DFT results

HSE gives the (11-20) surface of rhombohedral MgHg2ZnTe4 (space group R3m) (t_film = 6.8 Å) a mean nearest-neighbour distance of 2.714 Å, a z_max − z_min of the slab's atomic positions of 5.053 Å and a separation of the closest pair of atoms of 2.599 Å.
HSE predicts that Br-site Se in cubic Fr4ClBr3 (space group Pm-3m) (on 1 of 12 sublattice sites) has a calculated width of the largest electronic gap close to E_F of 2.271 eV, a calculated HOMO-LUMO energy gap ΔE_HL of 1.509 eV and a total spin moment m_s of the cell of 1 μ_B.
r²SCAN gives the (100) surface of SrRhGa (space group P4/nmm) (4.4 Å film) a mean nearest-neighbour distance of 2.606 Å, a z_max − z_min of the slab's atomic positions of 2.631 Å and a separation of the closest pair of atoms of 2.448 Å.
PET-OMat-S (machine-learned potential) predicts that Al-site Tl in tetragonal Au5Ag4Al (space group P4/mmm) (on 1 of 4 sublattice sites) has a substitution energy of 2.2 eV.
GGA-PBEsol predicts that the (100) surface of tetragonal RuSn2 (space group I4/mcm) (t_film = 15.9 Å) has an average DOS within approximately ±0.2 eV of the Fermi level of 0.730 states/eV per atom.
DFT-LDA predicts that the (001) surface of Au6Ag2In (space group C2/m) (8.2 Å film) (remark: doubtful: it includes the strain energy of another functional's geometry) has a surface energy per unit area of 1.7 J m⁻².
TM predicts that the (10-10) surface of hexagonal IrAl2 (space group P-62m) (t_film = 6.1 Å) (remark: doubtful) has an average DOS within approximately ±0.2 eV of the Fermi level of 0.482 states/eV per atom.
r²SCAN predicts that rutile MgF2 (space group P42/mnm) has a polycrystalline shear modulus in the Voigt-Reuss-Hill approximation of 54.84 GPa, an E_VRH of 140.1 GPa, a c11 of 143.3 GPa, a c12 of 95.87 GPa, a c13 of 65.24 GPa and a c33 of 208.3 GPa. Experiment gives it a shear modulus of 53.9 GPa, a Young's modulus of 115 GPa, a C11 of 140.8 GPa (single crystal, 300 K), a C12 of 88 GPa (single crystal), a C13 of 62 GPa (single crystal) and a C33 of 201 GPa (single crystal).
MS1 predicts that trigonal MgCd2Te3 (space group P3m1) has a calculated width of the largest electronic gap close to E_F of 1.317 eV and a calculated HOMO-LUMO energy gap ΔE_HL of 1.317 eV.
r²SCAN gives a neutral vacant N site (site 6 of 8) in monoclinic Zn3In2Ge3N8 (space group Pm) (32 atoms per supercell) a mean radial displacement of the defect's first coordination shell (positive outward) of -0.070 Å and a largest host-atom relaxation distance of 0.157 Å.
DFT-LDA gives trigonal CuRhAl3 (space group P3m1) an average DOS within approximately ±0.4 eV of the Fermi level of 0.250 states/eV per atom.
HSE predicts that monoclinic CsRbSc2S4 (space group Pm) has a crystal density of 3.596 g/cm^3, a mean nearest-neighbour distance of 2.788 Å, an average distance between Cs and its 13 nearest neighbours of 3.643 Å and an average distance between Rb and its 13 nearest neighbours of 3.633 Å.